Simulation summary

When Pd2Ni (space group I4/mmm) (+3% uniaxial strain along [001]) is calculated with DFT-PBEsol (remark: without LO-TO splitting), the top zone-centre optical mode is 235 1/cm.
When B4PAs2Sb (space group R3m) (+0.5% biaxial strain in the (11-20) plane) is calculated with SevenNet-l3i5 (machine-learned potential) (remark: without LO-TO splitting), the top zone-centre optical mode is 720 1/cm.
We ran DFT-PBEsol on Sn4PbSe5 (space group I4/m) (at 2 GPa) (remark: without LO-TO splitting) and found that its top zone-centre optical mode is 137 1/cm.
When Mo4Rh (space group R-3m) is calculated with DFT-PBEsol (remark: without LO-TO splitting), the top zone-centre optical mode is 227 1/cm.
We ran PET-OMAD-S+D3(BJ) (machine-learned potential) on 3R-WS2 (space group R3m) (remark: without LO-TO splitting) and found that its top zone-centre optical mode is 432 1/cm. Measurements on WS2 (P63/mmc) find a highest zone-centre phonon of 438 cm⁻¹ (at 300 K, by infrared reflectance, on a pressed pellet).
When AgPdCuSn (space group I-4m2) is calculated with DFT-r2SCAN (remark: without LO-TO splitting), the top zone-centre optical mode is 173 1/cm.
When NbW3 (space group Immm) (at 8 GPa) is calculated with DFT-PBEsol (remark: without LO-TO splitting), the top zone-centre optical mode is 275 1/cm.
We ran DFT-HSE06 on RhGaS (space group Pmn21) (-2% uniaxial strain along [010]) (remark: without LO-TO splitting) and found that its top zone-centre optical mode is 429 1/cm.
We ran PET-OMat-S (machine-learned potential) on NbVFe (space group Imma) (-1.2% biaxial strain in the (010) plane) (remark: without LO-TO splitting) and found that its top zone-centre optical mode is 369 1/cm.
We ran SOGGA on Cu4Bi (space group I4/m) (remark: without LO-TO splitting) and found that its top zone-centre optical mode is 192 1/cm.
When ordered In0.4Al0.6As (space group I-4m2) is calculated with DFT-PBEsol (remark: without LO-TO splitting), the top zone-centre optical mode is 365 1/cm.
We ran rVV10 on BiBr3 (space group C2/m) (remark: without LO-TO splitting) and found that its top zone-centre optical mode is 158 1/cm.